Computed values

With PBEsol, we obtain for SrBi2O2F4 (space group I4/mmm) a heat of formation of -2.5 eV atom⁻¹. With r2SCAN+rVV10, we obtain for B2 cesium iodide a heat of formation of -1.8 eV atom⁻¹. Experiment gives it a formation enthalpy of -346.6 kJ/mol (298.15 K, evaluated thermochemical data). With r2SCAN+rVV10, we obtain for V2O5 (space group Cc) a heat of formation of -2.5 eV atom⁻¹. When V2O5 (Pmmn) is measured, the formation enthalpy is -373 kcal/mol (298 K). Calculations on Zr2SiTe2 (space group R-3m, rhombohedral) with r2SCAN+rVV10 yield a heat of formation of -0.9 eV atom⁻¹. With r2SCAN+rVV10, we obtain for K2ZnMo2O8·2H2O (space group P-1, triclinic) a heat of formation of -1.8 eV atom⁻¹. Calculations on Pb2SnF6 (space group I4/mmm, tetragonal) with r2SCAN+rVV10 yield a heat of formation of -2.5 eV atom⁻¹. With r²SCAN, we obtain for NbSbO4 (space group Cc) a heat of formation of -2.3 eV atom⁻¹. With r2SCAN+rVV10, we obtain for LiBeCl3 (space group C2/m) a heat of formation of -1.8 eV atom⁻¹.